{"formula": "MgZnO2", "sg": "Pmn21", "xc": "revPBE+D3", "remark": "without LO-TO splitting", "ω_max(Γ) [cm⁻¹]": 534}
{"formula": "fluorite-type cobalt disilicide", "xc": "GFN1-xTB (tight binding)", "remark": "without LO-TO splitting", "ω_max(Γ) [cm⁻¹]": 337}
{"formula": "rock-salt lanthanum arsenide", "sg": "Fm3̄m, No. 225", "case": "external pressure of 1 GPa", "xc": "PBE", "remark": "without LO-TO splitting", "ω_max(Γ) [cm⁻¹]": 126}
{"formula": "Sr₃Ga", "sg": "Fm3̄m, No. 225", "xc": "SevenNet-l3i5 (machine-learned potential)", "remark": "without LO-TO splitting", "ω_max(Γ) [cm⁻¹]": 102}
{"formula": "MgAuN", "sg": "F4̄3m, No. 216", "xc": "PET-OMat-S (machine-learned potential)", "remark": "without LO-TO splitting", "ω_max(Γ) [cm⁻¹]": 201}
{"formula": "ordered AlSb₀.₅As₀.₅", "sg": "R3m, No. 160", "case": "under biaxial strain of -0.8% in the (0001) plane", "xc": "PET-OMat-S (machine-learned potential)", "remark": "without LO-TO splitting", "ω_max(Γ) [cm⁻¹]": 351}
{"formula": "zinc-blende gallium(III) phosphide", "sg": "F4̄3m, No. 216", "xc": "PBE", "remark": "without LO-TO splitting", "ω_max(Γ) [cm⁻¹]": 345, "expt.": "highest zone-centre phonon 365 cm⁻¹ (zincblende, quoted experimental phonon frequency)"}
{"formula": "Ce2HfO6", "sg": "Immm", "xc": "MACE-MPA-0 (machine-learned potential)", "remark": "without LO-TO splitting", "ω_max(Γ) [cm⁻¹]": 568}
{"formula": "Ti₆BiSb", "sg": "P6̄m2, No. 187", "xc": "SevenNet-l3i5 (machine-learned potential)", "remark": "without LO-TO splitting", "ω_max(Γ) [cm⁻¹]": 227}
{"formula": "ZrTlAlAs₂", "sg": "P4̄m2, No. 115", "xc": "PET-OMat-S (machine-learned potential)", "remark": "without LO-TO splitting", "ω_max(Γ) [cm⁻¹]": 281}
{"formula": "PtNi₄", "sg": "R3̄m, No. 166", "xc": "EAM (force field)", "remark": "without LO-TO splitting", "ω_max(Γ) [cm⁻¹]": 303}
{"formula": "calcium selenate", "sg": "I4₁/a, No. 88", "xc": "PBE", "remark": "without LO-TO splitting", "ω_max(Γ) [cm⁻¹]": 810}
{"formula": "Ni3CuAl4", "sg": "P4/mmm", "xc": "PET-OMat-S (machine-learned potential)", "remark": "without LO-TO splitting", "ω_max(Γ) [cm⁻¹]": 347}
{"formula": "Cd₂Hg₂S₃Se", "sg": "Pmm2, No. 25", "xc": "PET-MAD-S 1.6+D3(BJ) (machine-learned potential)", "remark": "without LO-TO splitting", "ω_max(Γ) [cm⁻¹]": 274}
{"formula": "TiSiC₂", "sg": "P3m1, No. 156", "xc": "PET-OMat-S (machine-learned potential)", "remark": "without LO-TO splitting", "ω_max(Γ) [cm⁻¹]": 779}
{"formula": "ordered Al₁.₅Ga₀.₅O₃", "sg": "Cm, No. 8", "xc": "r2SCAN", "remark": "without LO-TO splitting", "ω_max(Γ) [cm⁻¹]": 823}
{"formula": "MoSeTe", "case": "2D sheet, +2.4% in-plane biaxial strain", "xc": "AM05", "remark": "without LO-TO splitting", "ω_max(Γ) [cm⁻¹]": 314}
{"formula": "Zn4SSe2Te", "sg": "P3m1", "xc": "SevenNet-0 (machine-learned potential)", "remark": "without LO-TO splitting", "ω_max(Γ) [cm⁻¹]": 259}
{"formula": "RbLi₂PbSe₄", "sg": "I4mm, No. 107", "xc": "PET-OMat-S (machine-learned potential)", "remark": "without LO-TO splitting", "ω_max(Γ) [cm⁻¹]": 419}
{"formula": "KYS2", "sg": "R-3m", "case": "on the lattice of KBiS2", "xc": "PBE", "remark": "without LO-TO splitting", "ω_max(Γ) [cm⁻¹]": 247}
{"formula": "InAl₂BAs₄", "sg": "P3m1, No. 156", "xc": "PET-MAD-S 1.6 (machine-learned potential)", "remark": "without LO-TO splitting", "ω_max(Γ) [cm⁻¹]": 611}
{"formula": "alpha-ZrSi", "sg": "Pnma", "xc": "PBE", "remark": "without LO-TO splitting", "ω_max(Γ) [cm⁻¹]": 388}
{"formula": "ordered PbTe₀.₂₅Se₀.₇₅", "sg": "Pm3̄m, No. 221", "case": "-3.6% strain applied along the [111] axis", "xc": "PBEsol", "remark": "without LO-TO splitting", "ω_max(Γ) [cm⁻¹]": 111}
{"formula": "MoSSe", "sg": "P63mc", "case": "+0.8% uniaxial strain along [1-100]", "xc": "GFN1-xTB (tight binding)", "remark": "doubtful: it relaxed to a cell whose proportions differ from the given one's by over 8%; without LO-TO splitting", "ω_max(Γ) [cm⁻¹]": 364, "expt.": "MoSSe (Janus 2H-type monolayer, P3m1): highest zone-centre phonon 441 cm⁻¹ (monolayer, 298 K, Raman)"}
{"formula": "Ga₄Al₂P₃As₃", "sg": "P3m1, No. 156", "xc": "GFN1-xTB (tight binding)", "remark": "without LO-TO splitting", "ω_max(Γ) [cm⁻¹]": 407}
{"formula": "SrO2", "sg": "I4/mmm", "case": "on the lattice of SrN2", "xc": "PET-OMAD-S (machine-learned potential)", "remark": "without LO-TO splitting", "ω_max(Γ) [cm⁻¹]": 979, "expt.": "unstrained SrO2 (I4/mmm): highest zone-centre phonon 865 cm⁻¹ (powder, Raman)"}
{"formula": "cubic tin monophosphide", "xc": "SCAN", "remark": "without LO-TO splitting", "ω_max(Γ) [cm⁻¹]": 125}
{"formula": "Sr₂ZnN₂", "sg": "I4/mmm, No. 139", "xc": "PBEsol", "remark": "without LO-TO splitting", "ω_max(Γ) [cm⁻¹]": 661}
{"formula": "GeSi₂", "sg": "P3̄m1, No. 164", "xc": "MACE-MPA-0 (machine-learned potential)", "remark": "without LO-TO splitting", "ω_max(Γ) [cm⁻¹]": 416}
{"formula": "GaAl3N4", "sg": "P3m1", "case": "+3% biaxial strain in the (0001) plane, other dimensions held", "xc": "PBEsol", "remark": "without LO-TO splitting", "ω_max(Γ) [cm⁻¹]": 764}
{"formula": "BaSc₂SnO₆", "sg": "P4/mmm, No. 123", "xc": "MACE-MPA-0 (machine-learned potential)", "remark": "without LO-TO splitting", "ω_max(Γ) [cm⁻¹]": 667}
{"formula": "K₂VNbO₆", "sg": "Fm3̄m, No. 225", "xc": "MACE-MPA-0 (machine-learned potential)", "remark": "without LO-TO splitting", "ω_max(Γ) [cm⁻¹]": 824}